According to GFN1-xTB (tight binding), orthorhombic B$_{4}$P$_{2}$AsSb (Amm2) has a longitudinal speed of sound in a polycrystal of 7.967 km/s, a transverse speed of sound in a polycrystal of 4.922 km/s and an elastic Debye temperature of 681.2 K. At the SOGGA11 level, tetragonal CaBiO$_{2}$I (I4mm) shows a formation energy of -1.4 eV per atom. According to PBEsol, tetragonal Ta$_{2}$CrRu (P4/mmm) has an elastic Debye temperature of 367.1 K. At the r2SCAN level, orthorhombic HfTaCN (Pmma) shows an electron-phonon coupling constant λ of 0.594 and an electrons' mean free path at 300 K of 5.338 nm. According to HSE06, tetragonal CaIr$_{2}$SiGe (I4mm) has a density of states within about 0.2 eV of the Fermi level of 0.210 states/eV per atom. At the PBEsol level, tetragonal ordered Cd$_{0.25}$Zn$_{0.75}$Se (P$\bar{4}$m2) (+0.75% (110) biaxial strain) shows a calculated smallest direct gap of 0.886 eV. Experiment gives Cd0.25Zn0.75Se (alloy, F-43m) a band gap of 2.46 eV (film, 15 K, photoluminescence). At the PET-OMAD-S (machine-learned potential) level, orthorhombic ordered W$_{0.5}$Mo$_{0.5}$Ru$_{2}$Rh (Amm2) shows a volume of 14 Å³ per atom. According to HSEsol, rhombohedral ordered Cd$_{0.4}$Hg$_{0.4}$Zn$_{0.2}$Se (R3m) has a calculated band gap of 0.6 eV. According to OFR2, cubic In$_{2}$MnZnF$_{6}$ (Fm$\bar{3}$m) (under biaxial strain of +2% in the (110) plane, other dimensions fixed) has a net magnetic moment of 0.5 μB per atom. According to MACE-MPA-0 (machine-learned potential), orthorhombic tantalum disilicide (Fddd) has a highest zone-centre vibration of the computed cell of 360.4 cm⁻¹. According to BLYP, 3R beta-CuCNS (R3m) (uniaxial strain ε = -1% along [11$\bar{2}$0]) has a volume of 19 Å³ per atom. When unstrained CuCNS (Pbca) is measured, the volume is 16.53 Å³/atom (diffraction). According to PET-MAD-S 1.6 (machine-learned potential), hexagonal MgCuZn$_{2}$ (P6$_{3}$/mmc) has a lowest optical phonon at the zone centre (negative if imaginary) of 44.26 cm⁻¹. According to HSE06+D3, 1T-platinum disulphide (shear strain of +1.12% between the [1$\bar{1}$00] and [0001] directions) has a calculated band gap of 1.4 eV. Experiment gives unstrained PtS2 (P-3m1) a band gap of 0.95 eV (layer-type structure). At the MACE-MPA-0 (machine-learned potential) level, rhombohedral Sc$_{4}$S (R$\bar{3}$m) (remark: without LO-TO splitting) shows a highest zone-center phonon frequency of 322 cm⁻¹. At the N12 level, Pb5SSe3Te (R3m) (remark: doubtful) shows a mean electron effective mass of 0.14 electron masses. At the r2SCAN level, wolframite-type nickel(II) molybdate (P2/c) (-2% (001) biaxial strain) (remark: not the ground state) shows a calculated band gap of 1.1 eV. Experimentally, unstrained NiMoO4 (P2/c) has a band gap of 1.7 eV (polycrystal, 295 K, optical reflectance edge). According to r2SCAN, orthorhombic BaCaMgTe$_{3}$ (Cmcm) has a longest distance from Ba to its first shell of neighbours of 3.592 Å. At the DD-r2SCANH level, tetragonal lead(II) titanate (P4mm) shows a calculated band gap of 3.4 eV. At the r2SCAN level, CoNi3 (I4/mmm) shows a net magnetic moment of 1.0 μB per atom. In the lab, CoNi3 (Fm-3m) shows a saturation moment per atom of 0.9 μB (extrapolated to 0 K and infinite field, magnetic induction). According to r2SCAN+SOC, BaHfS3 (C2/m) has a formation energy of -2.1 eV per atom. According to HSE06, tetragonal Ru$_{3}$ZnGe$_{2}$ (P4/mmm) has a calculated band gap of 0.0 eV. At the HSE06 level, Mg2CuGaSe4 (I-42m) (+0.8% uniaxial strain along [110]) shows a calculated band gap of 2.2 eV. According to PBEsol, tetragonal CaScS$_{2}$ (P4/mmm) has a bulk modulus of 82 GPa. At the SevenNet-l3i5 (machine-learned potential) level, trigonal WCuAl (P3$_{1}$12) shows a lowest optical phonon at the zone centre (negative if imaginary) of 66.62 cm⁻¹. At the PET-OMAD-S (machine-learned potential) level, cubic Sr$_{2}$HgGe (Fm$\bar{3}$m) (remark: without LO-TO splitting) shows a highest zone-center phonon frequency of 121 cm⁻¹. At the r2SCAN+D3(BJ) level, tetragonal Ga$_{4}$NP$_{3}$ (P$\bar{4}$m2) shows a calculated band gap of 1.0 eV. At the PET-OMat-S (machine-learned potential) level, orthorhombic Ag$_{2}$CuSnS$_{4}$ (Fmm2) shows a shear modulus (Hill average) of 16.94 GPa, a Young's modulus (Hill average) of 46.35 GPa, a highest zone-centre vibration of the computed cell of 303.2 cm⁻¹, a Poisson's ratio (Hill average) of 0.368, a longitudinal speed of sound in a polycrystal of 4.101 km/s and a transverse speed of sound in a polycrystal of 1.873 km/s. According to r2SCAN, Au3AsS4 (Pmn21) (remark: doubtful: the gap is so narrow that the bands may be inverted) has a hole mass (harmonic mean over directions) of 0.453 m_e. According to OFR2, AuSn (I4/mmm) has a volume of 23 Å³ per atom. As measured, AuSn (P63/mmc) has a volume of 22.35 Å³/atom (diffraction). At the PBEsol level, AuCu3 (Pmmm) shows a Poisson's ratio (Hill average) of 0.370, a longitudinal speed of sound in a polycrystal of 4.317 km/s, a transverse speed of sound in a polycrystal of 1.963 km/s and an elastic Debye temperature of 281.3 K. Experimentally, AuCu3 (Pm-3m) has a Debye temperature of 284 K. At the r2SCAN level, monoclinic ordered PbSe$_{0.2}$Te$_{0.8}$ (C2/m) shows a volume of 34 Å³ per atom. At the HSE06 level, orthorhombic RuFeO$_{3}$ (Amm2) (remark: not the ground state; doubtful) shows a net magnetic moment of 0.8 μB per atom.